Calculated properties

PtPdNi2Ge4 (Pm)
functional: DFT (PBE)
volume per atom: 15.4 A^3/atom

LiAlH4 (I41/a)
functional: DFT (r2SCAN)
remark: without LO-TO splitting
highest Γ-point phonon frequency: 1797 cm⁻¹
observed: LiAlH4 (alpha, monoclinic, P21/c): highest zone-centre phonon 1829 cm⁻¹ (powder, 300 K, Raman spectroscopy)

O2V (Fm-3m)
functional: revPBE
magnetic moment per atom: 0.33 μB per atom

cubic perovskite CsF3Hg (Pm-3m)
functional: DFT (PBE)
volume per atom: 20.6 A^3/atom
observed: volume 19.09 Å³/atom (diffraction)

Ba2O6TeZn (Fm-3m), -2% biaxial strain in the (001) plane
functional: DFT (PBEsol)
remark: doubtful
mh* (harmonic average over directions): 1.096 m_e

Li4Cd2HfGeS8 (Pm), at 0.5 GPa
functional: DFT (PBEsol)
volume per atom: 21.4 A^3/atom

AgCl6Li5 (C2/m)
functional: DFT-LDA
calculated bandgap energy: 3.55 eV

TiMo2PtS8 (P3m1), +2% biaxial strain in the (0001) plane
functional: GFN1-xTB (tight binding)
remark: doubtful: it relaxed to a cell whose proportions differ from the given one's by over 8%
volume per atom: 17.9 A^3/atom

ordered Ge0.75Si0.25 (P3m1)
functional: B3LYP
calculated minimum direct band gap: 1.250 eV

Fe2Ge2MnNi (P3m1)
functional: DFT (PBEsol)
electronic density of states near the Fermi level (within about 0.2 eV): 0.866 states/eV per atom
spin polarisation near the Fermi level: -26.87 %
maximum local spin moment: 2.597 μB

Ir2RuCuAl8 (Cmmm)
functional: WC
remark: doubtful: it includes the strain energy of another functional's geometry
ΔHf: -0.44 eV per atom

ordered Ta0.5Nb0.5P (P-6m2)
functional: optB88-vdW
remark: doubtful
average Fermi velocity: 2.890 10⁵ m/s

MoReS2Se2 (P-6m2), +1.6% biaxial strain in the (0001) plane
functional: DFT-LDA
electronic density of states near the Fermi level (within about 0.2 eV): 0.465 states/eV per atom

ordered BaZr0.5Ti0.5O3 (P4/mmm), at 4 GPa
functional: DFT (r2SCAN)
calculated bandgap energy: 2.67 eV
observed: BaZr0.5Ti0.5O3 (alloy, Pm-3m) at ambient pressure: band gap 3.3 eV (diffuse reflectance)

LaBiO3 (R3c), +2% uniaxial strain along [0001]
functional: SevenNet-l3i5+D3(BJ) (machine-learned potential)
elastic strain energy: 0.928 meV atom⁻¹
uniaxial stress (+ tensile, − compressive): 0.892 GPa

beta-Ge3N4 (P6_3/m), +1.2% biaxial strain in the (0001) plane
functional: WC
electron band mass: 0.22 m_e

ordered Sc0.75Al0.25N (Pmmm), +1.5% biaxial strain in the (100) plane, other dimensions held
functional: MACE-MPA-0 (machine-learned potential)
remark: without LO-TO splitting
highest Γ-point phonon frequency: 626 cm⁻¹

ordered Ta0.5Nb0.5C (P-6m2)
functional: RPBE
electronic density of states near the Fermi level (within about 0.2 eV): 0.811 states/eV per atom
average Fermi velocity: 3.551 10⁵ m/s

B2NP (P-6m2), at 4 GPa
functional: DFT-LDA
mh* (harmonic average over directions): 0.086 m_e

rock-salt PbS, started as rocksalt
functional: DFT (PBEsol)
a-axis lattice constant: 5.903 angstrom
ρ: 7.727 g/cc
average nearest-neighbour interatomic distance: 2.951 angstrom
shortest interatomic distance involving Pb: 2.951 angstrom
observed: a = 5.94 Å (cubic), density 7.597 g/cm³ (galena, at STP)

ordered InSb0.2As0.8 (I-4m2)
functional: GFN1-xTB (tight binding)
frequency of the lowest Γ-point optical mode (negative values denote imaginary frequencies): -27.46 cm⁻¹

Cd2AsCl (P3m1)
functional: DFT (PBE)
remark: doubtful
elastic stiffness constant C44: 5.36 GPa
polycrystalline Poisson's ratio ν (Hill average): 0.428
isotropic aggregate VP: 2.588 km s⁻¹
aggregate shear-wave velocity VS: 0.921 km s⁻¹
θD from the mean sound velocity: 99.01 K

InN4Sc2Y (I-4m2)
functional: vdW-DF
electron band mass: 0.34 m_e

S2Se4Sn3 (C2/m), +1.5% biaxial strain in the (100) plane
functional: PET-OMAD-S+D3(BJ) (machine-learned potential)
elastic strain energy: 2.321 meV atom⁻¹
average in-plane normal stress (+ tensile, − compressive): 1.069 GPa

As2BaMn2 (I4/mmm), at 20 GPa
functional: DFT (PBE)
electronic density of states near the Fermi level (within about 0.2 eV): 0.633 states/eV per atom
spin polarisation near the Fermi level: -8.15 %
maximum local spin moment: 1.852 μB
observed: As2BaMn2 (tetragonal ThCr2Si2-type, I4/mmm) at ambient pressure: ordered moment 3.88 μB (for Mn, 10 K, neutron powder diffraction)

ordered GeSe0.375Te0.625 (Cm), +3% biaxial strain in the (001) plane
functional: DFT-LDA
remark: doubtful: the gap is so narrow that the bands may be crossed or inverted
calculated minimum direct band gap: 0.489 eV

AsCuF4 (R-3m), on the lattice of CuSbF4
functional: DFT-LDA
remark: doubtful
mh* (harmonic average over directions): 5.045 m_e

L10 FePt
functional: SCAN
electronic density of states near the Fermi level (within about 0.2 eV): 0.600 states/eV per atom
average Fermi velocity: 5.592 10⁵ m/s
spin polarisation near the Fermi level: -54.61 %
maximum local spin moment: 3.264 μB
observed: ordered moment 2.8 μB (for Fe, by neutron diffraction, on a bulk sample)

AgCa2Co (P4/mmm), +2% biaxial strain in the (001) plane
functional: DFT (PBEsol)
magnetic moment per atom: 0.17 μB per atom

Ga6Ni2Ti3 (Pmmn)
functional: DFT (PBE)
a-axis lattice constant: 5.211 angstrom
cell length b: 8.400 angstrom
c: 7.462 angstrom

Ti2WMoSi4 (Pmm2), +1.5% biaxial strain in the (001) plane
functional: DFT (PBEsol)
volume per atom: 14.5 A^3/atom

BrNNaTi (R3m), +1% biaxial strain in the (11-20) plane
functional: CHGNet 0.3.0 (machine-learned potential)
volume per atom: 16.6 A^3/atom